DFT (LDA) gives Pb3S2Te (space group #164) (ordered, space group P3m1, 17% unlike pairs) (remark: doubtful: it includes the strain energy of another functional's geometry) an E − E(P-3m1 order, 33% unlike pairs) of 1.233 meV atom⁻¹.
RPA@r2SCAN gives ZrTi2Mo (space group #123) a formation enthalpy of 0.02 eV per atom.
N12 predicts that Rh7Si (space group Fm-3m) has an average DOS within approximately ±0.2 eV of the Fermi level of 0.992 states/eV per atom, an isotropic shear modulus μ (Hill approximation) of 135.8 GPa, a polycrystalline Young's modulus (Hill) of 348.4 GPa, an elastic stiffness c11 of 393.7 GPa, an elastic stiffness c12 of 205.3 GPa and an elastic stiffness c44 of 173.4 GPa.
DFT-PBEsol predicts that wurtzite ZnO (space group #186) ([11-20], [1-100] shear strain component = +1.5%) has an electron effective mass of 0.14 mₑ. Experimentally, unstrained ZnO (P63mc) has an electron mass of 0.24 mₑ.